Computed values

Ga4PNSb2 [I-4] by PET-OMat-S (machine-learned potential) -> elastic modulus C44 60.39 GPa, Hill-averaged Poisson ratio 0.230, longitudinal wave speed cL in a polycrystal 4.910 km/s, transverse sound velocity vt of the polycrystalline aggregate 2.907 km/s, elastic Debye temperature θD 343.7 K
BaTe [Fm-3m, #225], on the lattice of SrTe by GW (G₀W₀@PBE) -> calculated direct band gap 2.605 eV
KIn2CAs [P4mm, #99] by PBE -> mean atomic volume 27.2 A^3/atom
Ge2SSe, sheet, +2% uniaxial strain in its plane, at right angles to a shortest lattice vector, other dimensions held by LDA -> electron affinity (EA) 3.59 eV
Fe2PtCo [Pmmm, #47] by PET-OMat-S (machine-learned potential) -> E_f -0.10 eV/atom
hcp Ti, +1% biaxial strain in the (0001) plane by PET-MAD-S 1.6 (machine-learned potential) -> E_strained − E_unstrained 2.232 meV per atom, mean in-plane stress (negative in compression) 2.041 GPa
Mg3Zn5O8 [Pm], +0.75% shear strain between [001] and [010] by PBE (remark: doubtful: the differences between the cells may be largely numerical noise or rounding) -> orientationally averaged effective hole mass (harmonic average) 0.764 m₀
Ba2ZrHfO6 [P4/mmm] by MACE-MPA-0+D3(BJ) (machine-learned potential) -> E_f -3.54 eV/atom
Al4HfZrC5 [R3m, #160] by PBE -> cell parameter a 3.341 Å, cell length c 41.06 Å, mass density 5.494 g/cm³, mean nearest-neighbour distance 2.092 Å, minimum first-shell distance around Al 1.949 Å, maximum first-shell Al–neighbour separation r_max 2.192 Å
Ag [Im-3m, #229] by PBE -> average band velocity magnitude at EF 13.68 10⁵ m/s, elastic modulus C11 83.32 GPa, elastic modulus C12 91.26 GPa, elastic modulus C44 57.23 GPa
rutile TiO2, +2.4% uniaxial strain along [001], other dimensions held by PBEsol -> calculated direct band gap 1.661 eV; vs experimental value: unstrained TiO2 (rutile, P42/mnm): smallest direct gap 3.2 eV
CuPt-ordered InGaSb2 [R3m, #160], +1.2% biaxial strain in the (0001) plane by PBE -> cell parameter a 4.601 Å, cell length c 22.16 Å, mass density 5.250 g/cm³, mean nearest-neighbour distance 2.753 Å, minimum first-shell distance around Sb 2.696 Å, maximum first-shell Sb–neighbour separation r_max 2.870 Å
WS3 [P6/mmm, #191] by PBE+D3(BJ) -> electronic DOS in a window of about ±0.4 eV centered on the Fermi energy 0.533 states/eV per atom
EuSrHfSnO6 [F-43m, #216] by LAK -> maximum site-projected spin moment 6.524 Bohr magnetons
cubic perovskite KMnF3 by r²SCAN (remark: not the ground state) -> Hill-averaged Poisson ratio 0.311, longitudinal wave speed cL in a polycrystal 5.856 km/s, transverse sound velocity vt of the polycrystalline aggregate 3.066 km/s, elastic Debye temperature θD 417.3 K; vs experimental value: Poisson's ratio 0.294 (cubic perovskite, 298 K, Hill average of single-crystal elastic constants, ultrasonic pulse), longitudinal speed of sound 5.62 km/s (perovskite structure, polycrystal), transverse speed of sound 3.014 km/s (cubic perovskite, 298 K, Hill average of single-crystal elastic constants, ultrasonic pulse), Debye temperature 418 K (295 K, from elastic constants)
KNaP2O6 [R3, #146] by SevenNet-0 (machine-learned potential) -> mean atomic volume 10.5 A^3/atom
ZnTe [P63mc, #186] by PBE (remark: doubtful) -> static dielectric constant κ 11.8; vs experimental value: ZnTe (zincblende): static permittivity 10.1 (unclamped)
ZrTi3Si2Ge2 [Pmm2, #25] by r²SCAN (remark: doubtful: it includes the strain energy of another functional's geometry) -> E_f -0.49 eV/atom
WSeTe [P-6m2], +1.5% biaxial strain in the (0001) plane by r²SCAN+D3(BJ) -> mean atomic volume 23.4 A^3/atom
NaOH [Pbcm, #57], -0.75% biaxial strain in the (010) plane by PBEsol -> electron effective mass 0.43 m₀
AgInBi2 [Immm, #71] by AM05 -> electronic DOS in a window of about ±0.2 eV centered on the Fermi energy 0.455 states/eV per atom, average band velocity magnitude at EF 8.701 10⁵ m/s
Sn4GeSi3 [Pm, #6] by PBE -> cell parameter a 7.460 Å, unit-cell edge length b 4.289 Å, cell length c 7.520 Å, mass density 4.624 g/cm³, mean nearest-neighbour distance 2.568 Å, conventional unit-cell parameter β 109.5 degrees
SrGeO2, two-dimensional (2D) nanosheet by WC -> orientationally averaged effective hole mass (harmonic average) 1.583 m₀
GeZrTa2O8 [P-4m2, #115] by MACE-MPA-0 (machine-learned potential) -> mean atomic volume 11.5 A^3/atom
InGa3N4 [R3m, #160] by PBE -> mean atomic volume 12.8 A^3/atom
LaPd2Sb2 [P4/nmm] by PBE -> electronic DOS in a window of about ±0.2 eV centered on the Fermi energy 0.400 states/eV per atom
TiCoNi2Al2 [Amm2, #38], -0.8% uniaxial strain along [010] by PBEsol -> calculated electronic band gap 0.00 eV
B20 CoGe [P213] by PET-OMat-S (machine-learned potential) (remark: without LO-TO splitting) -> highest optical phonon frequency at Γ 281 cm-1
Ta4VN5 [P-6m2, #187], -0.8% biaxial strain in the (0001) plane by r²SCAN -> cell parameter a 2.888 Å, cell length c 14.23 Å, mass density 13.65 g/cm³, mean nearest-neighbour distance 2.182 Å, minimum first-shell distance around Ta 2.205 Å, maximum first-shell Ta–neighbour separation r_max 2.216 Å
W4Se7Te [P3m1], +1.5% biaxial strain in the (0001) plane by SevenNet-0+D3(BJ) (machine-learned potential) -> E_strained − E_unstrained 6.020 meV per atom, mean in-plane stress (negative in compression) 3.038 GPa
Mg3F2Br4 [I4/mmm, #139] by GLLB-SC -> orientationally averaged effective hole mass (harmonic average) 1.461 m₀
15R-ZnS by MACE-MPA-0+D3(BJ) (machine-learned potential) -> total energy with respect to the P63mc structure (form 1) 2.21 meV per atom